DFT results

[r²SCAN+rVV10] boron nitride (BN) (P-6m2), -4.5% uniaxial deformation along [1-100]: unit-cell parameter a = 2.424 Å, density ρ = 2.427 g/cm³, average nearest-neighbor distance = 1.399 Å, minimum first-shell distance around B = 1.399 Å, distance from boron to the furthest atom in its first coordination sphere = 1.431 Å, average strain perpendicular to the loading direction = 0.466 %; vs observed: unstrained BN (phase not stated): density = 2.27 g/cm³ (ceramic); unstrained BN (α, hexagonal, P-6m2): a = 2.504, c = 6.661 Å
[r2SCAN meta-GGA] Al3NAs2 (I-4m2), -1.5% uniaxial strain along [110]: unit-cell parameter a = 3.705 Å, cell parameter along the c axis = 15.41 Å, density ρ = 3.844 g/cm³, average nearest-neighbor distance = 2.209 Å, minimum first-shell distance around Al = 2.035 Å, distance from aluminum to the furthest atom in its first coordination sphere = 2.384 Å
[r2SCAN meta-GGA] B2NP (P-4m2), ε_biax = -3% in the (110) plane: unit-cell parameter a = 2.880 Å, cell parameter along the c axis = 7.919 Å, density ρ = 3.371 g/cm³, average nearest-neighbor distance = 1.724 Å, minimum first-shell distance around B = 1.650 Å, distance from boron to the furthest atom in its first coordination sphere = 1.860 Å
[r2SCAN meta-GGA] In2Rh4NbTa3 (Amm2), ε_biax = -0.8% in the (010) plane: unit-cell parameter a = 4.417 Å, b-axis length = 4.490 Å, cell parameter along the c axis = 16.91 Å, density ρ = 12.64 g/cm³, average nearest-neighbor distance = 2.695 Å, minimum first-shell distance around Nb = 2.654 Å
[r2SCAN meta-GGA] orthorhombic BaSi2 (Pnma), +1% uniaxial strain along [001]: unit-cell parameter a = 9.013 Å, b-axis length = 6.740 Å, cell parameter along the c axis = 11.72 Å, density ρ = 3.612 g/cm³, average nearest-neighbor distance = 2.734 Å, minimum first-shell distance around Si = 2.387 Å; vs observed: BaSi2 (Pnma): a = 8.92, b = 6.75, c = 11.57 Å (diffraction, on the paper's own axes); unstrained BaSi2 (orthorhombic BaSi2 type, Pnma): density = 3.68 g/cm³
[r2SCAN meta-GGA] Cr3Ge (Pm-3n), ε_biax = -3% in the (111) plane: unit-cell parameter a = 4.493 Å, density ρ = 8.387 g/cm³, average nearest-neighbor distance = 2.305 Å, minimum first-shell distance around Cr = 2.247 Å, distance from chromium to the furthest atom in its first coordination sphere = 2.840 Å, out-of-plane strain normal to (111) = 2.368 %; vs observed: unstrained Cr3Ge (cubic, Pm-3n): density = 7.68 g/cm³ (theoretical); unstrained Cr3Ge (β-W type, Pm-3n): a = 4.614 Å
[GGA-PBEsol] CdNa2GeSe4 (I-42m): unit-cell parameter a = 7.516 Å, cell parameter along the c axis = 6.670 Å, density ρ = 4.821 g/cm³, average nearest-neighbor distance = 2.604 Å, mean interatomic distance between selenium and its 2 nearest neighbouring atoms = 2.530 Å
[r2SCAN meta-GGA] Ba3In2O6 (I4/mmm), +1% biaxial strain in the (110) plane: unit-cell parameter a = 4.211 Å, cell parameter along the c axis = 21.87 Å, density ρ = 6.316 g/cm³, average nearest-neighbor distance = 2.265 Å, minimum first-shell distance around In = 2.087 Å, distance from indium to the furthest atom in its first coordination sphere = 2.144 Å; vs observed: unstrained Ba3In2O6 (I4/mmm): a = 4.187, c = 21.704 Å (diffraction)
[r2SCAN meta-GGA] Cd2ZnSe3 (I-4m2), at 6 GPa: unit-cell parameter a = 4.076 Å, cell parameter along the c axis = 17.68 Å, density ρ = 5.960 g/cm³, average nearest-neighbor distance = 2.489 Å, minimum first-shell distance around Se = 2.408 Å, distance from selenium to the furthest atom in its first coordination sphere = 2.574 Å
[HSE06 hybrid DFT] beryllium sulfide (BeS) (P42/mnm): unit-cell parameter a = 5.894 Å, cell parameter along the c axis = 3.448 Å, density ρ = 2.278 g/cm³, average nearest-neighbor distance = 2.082 Å, mean interatomic distance between sulfur and its 4 nearest neighbouring atoms = 2.104 Å; vs observed: BeS (F-43m): density = 2.4 g/cm³ (298 K)
[r²SCAN+D3(BJ)] 1T-titanium disulfide (P-3m1): unit-cell parameter a = 3.403 Å, cell parameter along the c axis = 5.698 Å, density ρ = 3.254 g/cm³, average nearest-neighbor distance = 2.415 Å, minimum first-shell distance around S = 2.415 Å, distance from sulfur to the furthest atom in its first coordination sphere = 2.415 Å; vs observed: a = 3.407, c = 5.695 Å (1T, CdI2-type), density = 3.27 g/cm³ (C6)
[r2SCAN meta-GGA] InGa2BSb3P (Cm), -1% biaxial strain in the (010) plane: unit-cell parameter a = 13.74 Å, b-axis length = 4.146 Å, cell parameter along the c axis = 7.122 Å, density ρ = 5.487 g/cm³, average nearest-neighbor distance = 2.363 Å, minimum first-shell distance around In = 2.519 Å
[HSE06 hybrid DFT] LaO2 (Amm2): unit-cell parameter a = 4.297 Å, b-axis length = 3.736 Å, cell parameter along the c axis = 11.55 Å, density ρ = 6.122 g/cm³, average nearest-neighbor distance = 2.064 Å, mean interatomic distance between lanthanum and its 4 nearest neighbouring atoms = 2.370 Å
[r2SCAN meta-GGA] SnLa3O (Pm-3m): unit-cell parameter a = 5.060 Å, density ρ = 7.066 g/cm³, average nearest-neighbor distance = 2.740 Å, mean interatomic distance between oxygen and its 6 nearest neighbouring atoms = 2.530 Å
[GGA-PBEsol] Mn2SrSb2 (P-3m1), ε_biax = +2% in the (0001) plane (remark: not the ground state): unit-cell parameter a = 4.344 Å, cell parameter along the c axis = 7.808 Å, density ρ = 5.738 g/cm³, average nearest-neighbor distance = 2.751 Å, minimum first-shell distance around Sr = 3.292 Å, distance from strontium to the furthest atom in its first coordination sphere = 3.292 Å; vs observed: unstrained Mn2SrSb2 (P-3m1): a = 4.58, c = 7.73 Å (single crystal, 120 K, single-crystal XRD)
[r2SCAN meta-GGA] AlInCaF6 (P312): unit-cell parameter a = 5.573 Å, cell parameter along the c axis = 5.644 Å, density ρ = 3.236 g/cm³, average nearest-neighbor distance = 1.974 Å, average nearest-neighbor distance for fluorine atoms = 1.819 Å
[r2SCAN meta-GGA] platinum manganese (MnPt) (Pmma): unit-cell parameter a = 4.478 Å, b-axis length = 2.834 Å, cell parameter along the c axis = 4.670 Å, density ρ = 14.01 g/cm³, average nearest-neighbor distance = 2.699 Å
[r2SCAN meta-GGA] Al3W (Pmm2): unit-cell parameter a = 2.761 Å, b-axis length = 4.564 Å, cell parameter along the c axis = 4.816 Å, density ρ = 7.245 g/cm³, average nearest-neighbor distance = 2.745 Å
[r²SCAN+D3(BJ)] Bi2Sr3S4Te2 (R-3m): unit-cell parameter a = 4.258 Å, cell parameter along the c axis = 61.83 Å, density ρ = 5.463 g/cm³, average nearest-neighbor distance = 3.006 Å
[HSE06 hybrid DFT] Ba4O3 (P-43m), ε_biax = +3.6% in the (111) plane: unit-cell parameter a = 6.128 Å, density ρ = 4.325 g/cm³, average nearest-neighbor distance = 2.538 Å, distance from barium to the furthest atom in its first coordination sphere = 2.619 Å, out-of-plane strain normal to (111) = -3.510 %
[r2SCAN meta-GGA] In7P3AsSb3 (R3m): unit-cell parameter a = 4.392 Å, cell parameter along the c axis = 75.57 Å, density ρ = 5.276 g/cm³, average nearest-neighbor distance = 2.645 Å
[r2SCAN meta-GGA] Al3AsSb2 (I-4m2), ε_biax = -1.2% in the (001) plane: unit-cell parameter a = 4.205 Å, cell parameter along the c axis = 18.23 Å, density ρ = 4.115 g/cm³, average nearest-neighbor distance = 2.573 Å, minimum first-shell distance around Sb = 2.640 Å, distance from antimony to the furthest atom in its first coordination sphere = 2.640 Å
[r2SCAN meta-GGA] AlBN2 (R3m), at 1.5 GPa: unit-cell parameter a = 2.842 Å, cell parameter along the c axis = 27.86 Å, density ρ = 3.365 g/cm³, average nearest-neighbor distance = 1.651 Å, minimum first-shell distance around N = 1.518 Å, distance from nitrogen to the furthest atom in its first coordination sphere = 1.872 Å
[GGA-PBEsol] Al2Zn2Y (I4/mmm): unit-cell parameter a = 4.054 Å, cell parameter along the c axis = 10.85 Å, density ρ = 5.094 g/cm³, average nearest-neighbor distance = 2.579 Å